{"compound": "cubic La2FeAlO6", "space_group": "Fm-3m, no. 225", "method": "PBEsol", "remark": "doubtful", "theoretical density [g/cc]": 6.748, "length of lattice vector a [Å]": 7.660, "avg. NN distance at the Fe site (6 neighbors) [Å]": 1.963}
{"compound": "cubic TiAgAl2", "space_group": "Fm-3m, no. 225", "method": "PBE", "theoretical density [g/cc]": 5.289, "average nearest-neighbor distance [Å]": 2.776, "length of lattice vector a [Å]": 6.410, "avg. NN distance at the Ag site (12 neighbors) [Å]": 2.919}
{"compound": "tetragonal VTiCoSi2", "space_group": "I-4m2, no. 119", "method": "PBE", "theoretical density [g/cc]": 5.000, "average nearest-neighbor distance [Å]": 2.434, "length of lattice vector a [Å]": 3.559, "unit-cell parameter c [Å]": 11.22, "avg. NN distance at the V site (16 neighbors) [Å]": 3.040}
{"compound": "2H-WSe2", "space_group": "P63/mmc", "method": "rVV10", "theoretical density [g/cc]": 8.791, "average nearest-neighbor distance [Å]": 2.580, "length of lattice vector a [Å]": 3.360, "unit-cell parameter c [Å]": 13.21, "avg. NN distance at the Se site (3 neighbors) [Å]": 2.580, "measured": "density = 9 g/cm³ (hexagonal), a = 3.282, c = 12.96 Å (2H hexagonal, quoted from earlier work)"}